Q: What does DFT (PBEsol) give for TaNbBi2 [Pmm2] (-2% biaxial strain in the (010) plane) (remark: doubtful: it relaxed to a cell whose proportions differ from the given one's by over 8%)?
A: The volume is 22.0 Å3/atom.

Task: estimate the DFT (PBEsol) result for CrZrN [P4/nmm].
Answer: volume 11.9 Å3/atom

Task: estimate the PET-OMAD-S (machine-learned potential) result for GaAl2P3 [Immm].
Answer: volume 16.1 Å3/atom

Q: What does r2SCAN+D4 give for Ga2InN2As [P3m1]?
A: The volume is 16.1 Å3/atom.

Task: estimate the r2SCAN meta-GGA result for Ga3As2Sb [P63mc].
Answer: volume 24.8 Å3/atom

Q: What does DFT (PBEsol) give for HgAg2Br2I2 [P1] ((010) in-plane biaxial strain of +1.5%)?
A: The volume is 33.7 Å3/atom.

Q: What does DFT (PBEsol) give for Y2O2Se [P-3m1] (uniaxially strained by -1% along [11-20])?
A: The volume is 16.8 Å3/atom.

Task: estimate the HSEsol result for Co2IrNb [P4/mmm] ((110) in-plane biaxial strain of -1.6%).
Answer: volume 12.1 Å3/atom

Measurements on CaAl2O4 (P21/c) find a volume of 12.76 Å³/atom (diffraction).
Q: What does SevenNet-0 (machine-learned potential) give for calcium ferrite-type CaAl2O4 [Pnma]?
A: The volume is 9.7 Å3/atom.

Q: What does SG4 give for AcLaTl2Se4 [P2/m]?
A: The volume is 31.8 Å3/atom.

Q: What does DFT (PBEsol) give for ordered In0.25Al0.75As0.25Sb0.75 [Cm]?
A: The volume is 28.7 Å3/atom.

Q: What does PET-OMat-S+D3(BJ) (machine-learned potential) give for CsGaGeSeS3 [P1]?
A: The volume is 29.3 Å3/atom.

Measurements on Al3Zr (I4/mmm) at ambient pressure find a volume of 17.28 Å³/atom (diffraction).
Q: What does DFT (PBEsol) give for L12 Al3Zr [Pm-3m] (at 3 GPa)?
A: The volume is 16.4 Å3/atom.

Q: What does HSE06 hybrid DFT give for Ni2PtCo [P4/mmm] (remark: doubtful: it relaxed to a cell whose proportions differ from the given one's by over 8%)?
A: The volume is 12.8 Å3/atom.

Task: estimate the HISS result for SnPb2SSe2 [Imm2].
Answer: volume 27.8 Å3/atom

Measurements on PtSi (Pnma) find a volume of 14.79 Å³/atom (diffraction).
Q: What does DFT-LDA give for PtSi [Pm-3m]?
A: The volume is 14.0 Å3/atom.

Q: What does DFT (PBEsol) give for InAlO3 [R3c]?
A: The volume is 10.2 Å3/atom.

Task: estimate the HISS result for RhIr3 [P4/mmm].
Answer: volume 13.7 Å3/atom

Task: estimate the PET-OMat-S (machine-learned potential) result for GaZnMg4 [I422].
Answer: volume 20.2 Å3/atom

Q: What does DFT (PBEsol) give for Hf2CrIn [P4/mmm]?
A: The volume is 18.5 Å3/atom.

Q: What does r2SCAN meta-GGA give for ZnCdGa4O8 [C2/m]?
A: The volume is 10.8 Å3/atom.

Task: estimate the DFT (PBEsol) result for GaInZn [P4/nmm].
Answer: volume 19.2 Å3/atom

Task: estimate the SOGGA result for CuAg2 [Fmmm] (remark: doubtful: the cells may differ in a second way, such as a distortion that only some of them made, so their differences needn't come from the stated change).
Answer: volume 14.7 Å3/atom

Q: What does PET-OMat-S (machine-learned potential) give for Ti2V2CN [Pm]?
A: The volume is 11.7 Å3/atom.